r²SCAN run on GeTe3Y (R-3) finished: mean atomic volume = 35.3 A^3/atom
r2SCAN+rVV10 run on Bi2O3 (bismuth oxide) (Pbca) finished: mean atomic volume = 17.2 A^3/atom; vs lab value: Bi2O3 (P-421c): volume 16.91 Å³/atom (diffraction)
r²SCAN run on Ca2MgPd3 (R-3m) finished: mean atomic volume = 19.6 A^3/atom
r2SCAN+rVV10 run on AgAuGa2Te4 (I-42m) finished: mean atomic volume = 29.9 A^3/atom
r2SCAN+rVV10 run on As2BiIn2 (P-6m2) finished: mean atomic volume = 27.1 A^3/atom
r²SCAN run on Zr2V3Al (P63/mmc) finished: mean atomic volume = 17.5 A^3/atom
HSE06+D3 run on AgP3Sn2 (Cmc21) finished: mean atomic volume = 23.6 A^3/atom
r²SCAN run on Rh4Sb3Sc3 (Imm2) finished: mean atomic volume = 18.9 A^3/atom
HSE06+D3 run on Ag2PdO2 (Immm) finished: mean atomic volume = 13.2 A^3/atom; vs lab value: volume 13.56 Å³/atom (diffraction)
r2SCAN+rVV10 run on Al10As4S9 (R3) finished: mean atomic volume = 22.3 A^3/atom
r²SCAN run on Ca3Pr5Zn4 (P4/mmm) finished: mean atomic volume = 30.7 A^3/atom
r2SCAN+U run on VO2 (I4/m) finished: mean atomic volume = 12.0 A^3/atom; vs lab value: VO2 (P21/c): volume 9.79 Å³/atom (diffraction)
r²SCAN run on AlBGeO5 (Pnnm) finished: mean atomic volume = 9.7 A^3/atom
r2SCAN+rVV10 run on GaAl(H2S)BrCl5·H2O (P-1) finished: mean atomic volume = 20.8 A^3/atom
optB86b-vdW run on Nb3As2Te2 (R3m) finished: mean atomic volume = 21.3 A^3/atom
r²SCAN run on LiCoBeSi (F-43m) finished: mean atomic volume = 9.9 A^3/atom
r2SCAN+rVV10 run on BaErO6SbSr (Cm) finished: mean atomic volume = 14.3 A^3/atom
r2SCAN+rVV10 run on Cd4SbPI2 (Pc) finished: mean atomic volume = 34.2 A^3/atom
r²SCAN run on TaNb2Sn (Ama2) finished: mean atomic volume = 18.6 A^3/atom
r2SCAN+rVV10 run on (SF3)(BF4) (P23) finished: mean atomic volume = 14.6 A^3/atom; vs lab value: (SF3)(BF4) (Pnma): volume 13.77 Å³/atom (diffraction)
GGA-PBEsol run on NRhSc2 (P4mm) finished: mean atomic volume = 13.8 A^3/atom
r²SCAN run on FeB4 (P42/nmc) finished: mean atomic volume = 6.7 A^3/atom; vs lab value: FeB4 (Pnnm): volume 7.28 Å³/atom (diffraction)
r²SCAN run on beta-tungsten monoboride (Cmcm) finished: mean atomic volume = 10.3 A^3/atom; vs lab value: WB (I41/amd): volume 10.27 Å³/atom (diffraction)
r²SCAN run on Sc2CN (R-3m) finished: mean atomic volume = 12.1 A^3/atom
r²SCAN run on GdNi2RuSb3Zr2 (P3m1) finished: mean atomic volume = 20.5 A^3/atom
r2SCAN+rVV10 run on ZnTaWN3 (R3m) finished: mean atomic volume = 10.6 A^3/atom
r²SCAN run on AlNiSi (F-43m) finished: mean atomic volume = 13.7 A^3/atom
HSEsol run on Cu4CdZnO8 (I-4) finished: mean atomic volume = 9.8 A^3/atom
r²SCAN run on AgAs3Si4 (P-43m) finished: mean atomic volume = 22.2 A^3/atom
r²SCAN run on Sc2O3 (scandium oxide) (Pna21) finished: mean atomic volume = 12.3 A^3/atom; vs lab value: Sc2O3 (Ia-3): volume 11.92 Å³/atom (diffraction)
r2SCAN+U run on F3Li7O6V2 (C2/m) finished: mean atomic volume = 8.4 A^3/atom
r²SCAN run on B2Mg5O10Sn (P2/m) finished: mean atomic volume = 9.9 A^3/atom